r²SCAN gives Pt3KCsSe4 (Fmm2, orthorhombic) a formation enthalpy of -0.80 eV per atom.

GGA-PBEsol predicts that AlMnIr2 (P4/mmm, tetragonal) has a formation enthalpy of -0.48 eV per atom.

HISS gives Mg5SSeTe3 (R3m, rhombohedral) an average electron effective mass of 0.24 mₑ.

GAM predicts that LiRh2In (Fm-3m) has a mean density of states in a window of roughly ±0.2 eV centred on E_F of 0.844 states/eV per atom and an average Fermi velocity of 4.454 10⁵ m/s.

HSE predicts that ScHgRbF6 (P312, trigonal) has a mass per unit volume of 4.167 g cm⁻³, a mean NN distance of 2.154 Å, a cell parameter a of 5.926 Å, a c-axis lattice parameter of 5.831 Å and an average nearest-neighbor distance at the 6-coordinate Sc site of 2.027 Å.

PET-MAD-S 1.6 (machine-learned potential) predicts that Ca2BN2H (R-3m, rhombohedral) has a G_H of 16.75 GPa, a VRH-averaged elastic modulus E of 44.81 GPa, a C11 of 84.16 GPa, a C12 of 50.86 GPa, a C13 of 26.25 GPa and a C33 of 57.04 GPa.

r²SCAN+rVV10 predicts that Sn3Co6Ti2Zr (Immm, orthorhombic) has a net magnetization of 0.50 μB per atom.

GGA-PBEsol predicts that NbVRu2 (P4/mmm) has a formation enthalpy of -0.16 eV per atom.

PET-OMat-S (machine-learned potential) gives CuLiSc4 (Cmmm, orthorhombic) a volume per atom of 20.5 Å3/atom.

r²SCAN gives CaCu3B2 (P6/mmm) a mean density of states in a window of roughly ±0.2 eV centred on E_F of 0.509 states/eV per atom, a direction-averaged Drude plasma frequency of 6.213 eV, a bare in-plane plasma frequency ω_p,ab of 5.877 eV, a Drude plasma energy ħω_p along the c axis of 6.835 eV, a ρ_0λ averaged over transport directions of 8.156 10⁻¹⁶ Ω m² and a (ρλ)_ab of 8.376 10⁻¹⁶ Ω m².

GGA-PBEsol predicts that L12 Pd3Sn (Pm-3m) (+0.75% biaxial strain in the (111) plane) (remark: without LO-TO splitting) has a highest phonon wavenumber at q = 0 (without LO–TO splitting) of 204 cm⁻¹.

LDA predicts that BiSbTe5 (Cm, monoclinic) has a formation enthalpy of 0.02 eV per atom.

r²SCAN gives Au2Si (Fm-3m, cubic) a mean density of states in a window of roughly ±0.2 eV centred on E_F of 0.345 states/eV per atom and an average Fermi velocity of 12.21 10⁵ m/s.

GGA-PBEsol predicts that rutile GeO2 (P42/mnm, tetragonal) (-2% uniaxial strain parallel to [110]) has a static dielectric constant of 13.4. In the lab, unstrained GeO2 (P42/mnm) shows a static permittivity of 14.5 (single crystal, in the basal plane, infrared reflectance).

PET-OMAD-S (machine-learned potential) gives Be2CaN2 (I4/mcm, tetragonal) a C44 of 45.08 GPa, a Voigt-Reuss-Hill Poisson ratio ν_VRH of 0.251, a polycrystalline longitudinal sound velocity of 8.520 km/s, a v_t (polycrystal) of 4.911 km/s and a Debye temperature from elastic constants of 746.5 K.

WC predicts that MgCd3S2Se2 (R3m) has a formation enthalpy of -0.79 eV per atom.

MACE-MPA-0 (machine-learned potential) gives NbAgK2O4 (I-4, tetragonal) (remark: without LO-TO splitting) a highest phonon wavenumber at q = 0 (without LO–TO splitting) of 744 cm⁻¹.

HSE gives FeLaSr2O6 (Fm-3m, cubic) (remark: not the ground state) a mass per unit volume of 5.512 g cm⁻³, a mean NN distance of 2.101 Å, a cell parameter a of 8.250 Å and an average nearest-neighbor distance at the 6-coordinate La site of 2.286 Å.

LDA predicts that CaSn2Sb (P4/mmm) (-4.5% biaxial strain in the (001) plane) has a minimum optical phonon frequency ω_min at the Γ point (imaginary modes negative) of 58.69 cm⁻¹.

PET-OMat-S (machine-learned potential) predicts that BaLuPd2P2 (P-3m1) has a minimum optical phonon frequency ω_min at the Γ point (imaginary modes negative) of 66.66 cm⁻¹.

r²SCAN gives InPt2TiCa (I-4m2, tetragonal) a mean density of states in a window of roughly ±0.2 eV centred on E_F of 0.878 states/eV per atom.

HSE06+D3(BJ) gives SiSTe (R-3m, rhombohedral) (biaxial ε_∥ = +1.5%, (0001) plane) a volume per atom of 21.4 Å3/atom.

r²SCAN gives Ca3BiBrCl2 (P4/mmm) a directionally averaged hole effective mass (harmonic mean) of 0.360 mₑ.

Stillinger-Weber (force field) predicts that Cd4S2SeTe (I-42m, tetragonal) has a C44 of 36.33 GPa, a Voigt-Reuss-Hill Poisson ratio ν_VRH of 0.256, a polycrystalline longitudinal sound velocity of 4.216 km/s, a v_t (polycrystal) of 2.416 km/s and a Debye temperature from elastic constants of 264.2 K.